witherite (BaCO₃) (Pnma, no. 62), Y_Ba, in the growth that favours it most by r²SCAN with HSE06 band edges -> E_form (EF at midgap) 0.91 eV
MoFeIr6 (P4/mmm) by r²SCAN with spin–orbit coupling -> MAE density 1.92 MJ/m³, magnetocrystalline anisotropy (MCA) 1.4 meV per magnetic atom
La₂IrGa₂ (C2/m, no. 12), 193Ir nuclear gamma resonance (NGR) spectrum by r2SCAN meta-GGA -> Ir quadrupole splitting -6.11 mm/s, main component Vzz of the EFG tensor at Ir -36.9 ×10²¹ V/m², EFG asymmetry parameter η at the Ir site 0.68
Na5AuSb2 (R-3m) by r²SCAN+rVV10 -> main component Vzz of the EFG tensor at Au -52.4 ×10²¹ V/m², EFG asymmetry parameter η at the Au site 0.00, abs(CQ) for Au 693 MHz, highest ν_NQR(Au) 346 MHz
HfMn₂Si₂ (I4/mmm, no. 139) by r²SCAN with spin–orbit coupling -> MAE density 0.52 MJ/m³
maricite-type AgMgVO₄, Vac_V by HSE06 hybrid DFT (remark: further charges may be stable) -> (2+/0) defect level above the top of the valence band 0.82 eV, (2+/0) defect level below the bottom of the conduction band 3.00 eV, (0/2-) defect level above the top of the valence band 1.78 eV, (0/2-) defect level below the bottom of the conduction band 2.03 eV
Nb₅Au₂ (I4/mmm, no. 139), 197Au nuclear gamma resonance (NGR) spectrum by r2SCAN meta-GGA -> Au quadrupole splitting -1.14 mm/s, main component Vzz of the EFG tensor at Au -10.7 ×10²¹ V/m², EFG asymmetry parameter η at the Au site 0.00
melt-quenched amorphous LaAlO₃, Se_Al, mean over sites by r2SCAN meta-GGA (remark: the same calculation in HSE06 failed its lab check; a learned potential made the glass) -> (3+/2+) defect level above the top of the valence band 0.57 eV, (2+/1+) defect level above the top of the valence band 0.03 eV, (1+/0) defect level above the top of the valence band 2.41 eV, (3+/1+) defect level above the top of the valence band 0.30 eV
Sc₄IrCu₂Al (R3̄m, no. 166) by r2SCAN meta-GGA -> main component Vzz of the EFG tensor at Ir 2.07 ×10²¹ V/m², EFG asymmetry parameter η at the Ir site 0.00, abs(CQ) for Ir 40.8 MHz, highest ν_NQR(Ir) 20.4 MHz
TaCoP (Pnma, no. 62) by r²SCAN with spin–orbit coupling -> μ_orb of Ta (spins ∥ c) -0.020 μ_B, m_orb(Ta) for M ∥ b -0.024 μ_B, m_orb(Co) for M ∥ b 0.050 μ_B
Hf3ZrO8 (P-1), Mn on Hf's site, site 2i at 0.22 0.21 0.98 by r²SCAN with HSE06 band edges (remark: further charges may be stable) -> unpaired electron number in the q = +3 state 0.00
TcAuAl₂ (P4/mmm, no. 123) by r2SCAN meta-GGA -> main component Vzz of the EFG tensor at Tc -1.09 ×10²¹ V/m², EFG asymmetry parameter η at the Tc site 0.00, abs(CQ) for Tc 3.41 MHz, highest ν_NQR(Tc) 0.568 MHz, main component Vzz of the EFG tensor at Au 34.0 ×10²¹ V/m², EFG asymmetry parameter η at the Au site 0.00
Nb3Mn2Fe (P4/mmm) by r²SCAN with spin–orbit coupling -> MAE density 0.19 MJ/m³, magnetocrystalline anisotropy (MCA) 0.10 meV per magnetic atom
BaMo₃O₁₀ (P2₁/c, no. 14), Baᵢ, in the growth that favours it most by r²SCAN with HSE06 band edges (remark: further charges may be stable) -> E_form (EF at midgap) 1.96 eV
MgMoN2 (P63/mmc) by HSE06 with spin–orbit coupling -> intrinsic carrier density at 600 K 5.3e+14 cm⁻³
Al7BN8 (Cm), N on Al's site, site 4b at 0.26 0.25 0.51 by HSE06 hybrid DFT -> zero-phonon line for electron capture in charge state +1 2.59 eV, E_rel (e⁻ capture at q = +1) 0.96 eV, mean phonon energy ħω for electron capture at q = +1 79 meV, lower bound on the Huang–Rhys factor S for electron capture in charge state +1 12.2, classical electron capture barrier ΔEb (initial charge +1) 0.69 eV, vertical emission energy for radiative electron capture by the +1 state 1.63 eV
TaNbMn₄ (P3̄m1, no. 164) by r2SCAN meta-GGA -> energy above the convex hull 1 meV per atom
scheelite-type ScVO₄, vanadium self-interstitial by DD-RSH-CAM (remark: further charges may be stable) -> (3+/1+) defect level above the top of the valence band 2.32 eV, (3+/1+) defect level below the bottom of the conduction band 2.59 eV
Mg₈AgAu₂ (C2/m, no. 12) by r2SCAN meta-GGA -> main component Vzz of the EFG tensor at Au 11.0 ×10²¹ V/m², EFG asymmetry parameter η at the Au site 0.15, abs(CQ) for Au 146 MHz, highest ν_NQR(Au) 73.2 MHz
Ca₂FeIr₃Si₄ (P4̄m2, no. 115) by r²SCAN with spin–orbit coupling -> m_orb(Fe) for M ∥ b 0.081 μ_B
Ag₂MoO₄ (Fd3̄m, no. 227) by GW (G0W0@r²SCAN) -> calculated VBM–CBM gap 3.92 eV [lab value: optical gap 3.38 eV (the highest of five samples, the lowest being 3.30 eV, at an unstated temperature, by diffuse reflectance, on a powder)]
OsClF3 (P-1), 189Os Mössbauer spectrum by r²SCAN+rVV10 -> eQV_zz(Os) 34.57 mm/s, main component Vzz of the EFG tensor at Os 48.5 ×10²¹ V/m², EFG asymmetry parameter η at the Os site 0.44
NbFeCoIr (Pmmm) by r²SCAN with spin–orbit coupling -> μ_orb of Nb (spins ∥ c) -0.017 μ_B, μ_orb of Fe (spins ∥ c) 0.077 μ_B, μ_orb of Co (spins ∥ c) 0.040 μ_B, μ_orb of Ir (spins ∥ c) -0.004 μ_B, m_orb(Nb) for M ∥ b -0.013 μ_B
CaZr2IrO8 (Cmmm) by r²SCAN with spin–orbit coupling -> MAE density 5.08 MJ/m³, magnetocrystalline anisotropy (MCA) 4.9 meV per magnetic atom
a-CoZrFe (atomic ratio Co:Zr:Fe = 76:13:11) by r2SCAN meta-GGA (remark: a learned potential made the glass; the density missed its lab check) -> mean coordination by solid-angle shells 12.530, mean bond length by solid-angle shells 2.608 Å
VNi₇As₂ (I4/mmm, no. 139) by r²SCAN with spin–orbit coupling -> MAE density 0.22 MJ/m³, magnetocrystalline anisotropy (MCA) 0.17 meV per magnetic atom
FePd5Te (P4/mmm) by r²SCAN with spin–orbit coupling -> μ_orb of Fe (spins ∥ c) 0.067 μ_B, orbital moment of Fe for a-axis magnetisation 0.062 μ_B
Cs₆ScS₄ (P6₃mc, no. 186) by r²SCAN+rVV10 -> net magnetization 0.00 μ_B/atom
Sc₃Co₇Ga₂ (R3̄m, no. 166) by r²SCAN with spin–orbit coupling -> MAE density -0.11 MJ/m³, magnetocrystalline anisotropy (MCA) -0.017 meV per magnetic atom
Ta₄Au₂CN (P3̄m1, no. 164) by r2SCAN meta-GGA -> main component Vzz of the EFG tensor at Au -41.1 ×10²¹ V/m², EFG asymmetry parameter η at the Au site 0.00, abs(CQ) for Au 543 MHz, highest ν_NQR(Au) 272 MHz, main component Vzz of the EFG tensor at C 0.01 ×10²¹ V/m²
ZrRu₃B₂ (P6/mmm, no. 191) by r2SCAN meta-GGA -> Ranganathan–Ostoja-Starzewski anisotropy index 0.20
ScAuGe (P6₃mc, no. 186) by r2SCAN meta-GGA -> abs(CQ) for Au 64.9 MHz, highest ν_NQR(Au) 32.5 MHz